With DFT (PBEsol), we obtain for Hg<sub>6</sub>SeTe<sub>5</sub> (P3m1) a computed band gap of 0.00 eV.
With DFT (PBE), we obtain for indium aluminum antimonide (InAlSb<sub>2</sub>) (P-4m2) (biaxially strained by -0.75% in the (001) plane) (remark: doubtful) a lowest optical phonon at the zone centre (negative if imaginary) of 34.62 cm⁻¹.
With DFT (PBEsol), we obtain for cubic SrTiO3 (Pm-3m) (+1.5% biaxial strain in the (111) plane, other dimensions held) (remark: without LO-TO splitting) a highest zone-center phonon frequency of 507 cm⁻¹. Measurements on unstrained SrTiO3 (cubic perovskite, Pm-3m) find a highest zone-centre phonon of 546.1 cm⁻¹ (single crystal, 300 K, FTIR reflectivity).
Calculations on monoclinic Se (P2<sub>1</sub>/c) (-1.5% biaxial strain in (001), no Poisson relaxation) with HSE06@PBE yield a computed band gap of 1.91 eV. In experiments on unstrained Se (β, P21/c), the band gap is 1.74 eV.